First-principles data

PBEsol predicts that CdSnGa4O8 in F-43m has an electron effective mass m* of 0.65 m_e. PBE+U gives TiSiO4 in F-43m (started as F-43m) (remark: doubtful) an electron effective mass m* of 4.91 m_e. LDA predicts that IrPdGe in P4/nmm has a near-Fermi-level density of states (DOS, window half-width ≈ 0.2 eV) of 0.706 states/eV per atom. r2SCAN predicts that SnGe4Si7 in Cm (+2.25% uniaxial strain along [010]) has an electron effective mass m* of 0.32 m_e. HSE06@PBE gives PbIn2O4 in Ama2 (+0.75% shear strain between [001] and [010]) a theoretical band gap of 3.61 eV. LDA predicts that CdHgSe2 in P-4m2 has an enthalpy of formation of -0.36 eV/atom. CHGNet 0.3.0 (machine-learned potential) predicts that Cs2AgBiCl6 double perovskite (-2.4% biaxial strain in the (111) plane) has a volume of 32.4 Å3/atom. In the lab, unstrained Cs2AgBiCl6 (Fm-3m) shows a volume of 31.43 Å³/atom (293 K, diffraction). MACE-MPA-0 (machine-learned potential) gives NaLaTi2O6 in Amm2 (+1.8% shear strain between [010] and [001]) a strain energy of 0.530 meV atom⁻¹ and a shear component of the stress tensor of 1.007 GPa. PBEsol predicts that bct Sn in I4/mmm has a volume of 26.1 Å3/atom. Measurements on it find a volume of 29.51 Å³/atom (diffraction). PBE+U predicts that CrZn3Fe8O16 in C222 has a unit-cell parameter a of 8.450 angstrom, a unit-cell parameter b of 8.616 angstrom and a c of 8.618 angstrom. MACE-MPA-0 (machine-learned potential) gives Ga6Sb5As in P3m1 a volume of 28.8 Å3/atom. r2SCAN gives Sc2Ti2O7 in C2/m (-0.75% biaxial strain in the (010) plane) a unit-cell parameter a of 6.326 angstrom, a unit-cell parameter b of 9.007 angstrom, a c of 5.143 angstrom, a volumetric mass density of 3.429 g/cm^3, a mean nearest-neighbour (NN) spacing of 1.874 angstrom and a shortest Sc–neighbor distance in the first coordination shell of 2.052 angstrom. PBE0@PBE gives BiNbO4 in Pnna a theoretical band gap of 5.19 eV. When it is measured, the band gap is 3.08 eV (powder, diffuse reflectance). rSCAN predicts that fcc Rh has a near-Fermi-level density of states (DOS, window half-width ≈ 0.2 eV) of 1.288 states/eV per atom and an average Fermi velocity of 6.210 10⁵ m/s. PBEsol gives WReSSe3 in P3m1 (at 1 GPa) a near-Fermi-level density of states (DOS, window half-width ≈ 0.2 eV) of 0.551 states/eV per atom and a largest atomic spin magnetic moment of 0.000 μ_B. PET-OMat-S (machine-learned potential) predicts that Co4NiSi10 in R-3m has a bulk modulus of 168 GPa. PBE gives Y8Fe5B12 in Imm2 an enthalpy of formation of -0.20 eV/atom. PBE gives TiPtSi in F-43m a frequency of the lowest Γ-point optical mode (negative values denote imaginary frequencies) of 247.7 cm^-1, a mean electronic dielectric constant ε∞ of 18.20, a directionally averaged long-wavelength refractive index of 4.266 and a refractive index difference ne − no of 0.000. LDA gives Fe2CoNi in P4/mmm a magnetization M of 1.76 μB per atom. PET-OMAD-S (machine-learned potential) gives Sr2ScNbO6 in P4/mmm a frequency of the lowest Γ-point optical mode (negative values denote imaginary frequencies) of -101.3 cm^-1. PBEsol predicts that Al4SbAs3 in P-43m has an elastic stiffness c44 of 46.45 GPa, a Poisson's ratio νH in the Hill approximation of 0.271, an estimated Vickers hardness (empirical correlation) of 5.443 GPa, a speed of sound (longitudinal, polycrystalline) of 5.450 km/s, a S-wave velocity of the polycrystalline material of 3.056 km/s and a θD^el of 348.9 K. PET-MAD-S 1.6 (machine-learned potential) gives TiZrN2 in P4/mmm (at 4 GPa) (remark: without LO-TO splitting) a highest Γ-point phonon frequency of 556 cm^-1. PBEsol gives BaSrHf2O6 in P4/mmm (-1.5% biaxial strain in the (001) plane) a theoretical minimum vertical band gap of 3.780 eV. PBEsol predicts that MnSnO3 in R3c (+2% biaxial strain in the (0001) plane) has a volume of 11.9 Å3/atom. In the lab, unstrained MnSnO3 (R-3) shows a volume of 12.02 Å³/atom (diffraction). r2SCAN+rVV10 predicts that Hf2TiCrN4 in P2/m (-1.5% biaxial strain in the (100) plane) has a near-Fermi-level density of states (DOS, window half-width ≈ 0.2 eV) of 0.390 states/eV per atom, a near-EF spin polarization of -3.42 % and a largest atomic spin magnetic moment of 2.343 μ_B. revTPSS predicts that IrCuAl6 in P-6m2 (at 2.5 GPa) has a volume of 14.9 Å3/atom. PBEsol predicts that TiO2 in P6222 (remark: doubtful) has a hole effective mass (harmonic mean over directions) of 1.652 m_e. Experimentally, TiO2 (anatase, I41/amd) has a hole mass of 0.8 m_e (298 K). optB88-vdW predicts that LiInTe2 in R3m (+2% biaxial strain in the (0001) plane, other dimensions held) (remark: doubtful: it includes the strain energy of another functional's geometry) has a strain energy of -3.704 meV atom⁻¹. PET-OMAD-S (machine-learned potential) gives VPt2Si3 in Pmc21 (-1.2% biaxial strain in the (001) plane) a volume of 13.9 Å3/atom. r2SCAN gives Cr3SbF12 in Im-3m a magnetization M of 0.19 μB per atom. PBEsol predicts that FePt in R-3m has a volumetric mass density of 15.32 g/cm^3, a mean nearest-neighbour (NN) spacing of 2.666 angstrom, a unit-cell parameter a of 2.692 angstrom, a c of 13.00 angstrom and a mean distance d_avg of the 12 nearest atoms from the Fe site of 2.679 angstrom. As measured, FePt (tetraferroplatinum, tetragonal, P4/mmm) has a density of 15.16 g/cm³. PBE gives Ti2SiGe in Pmmm a volume of 15.5 Å3/atom.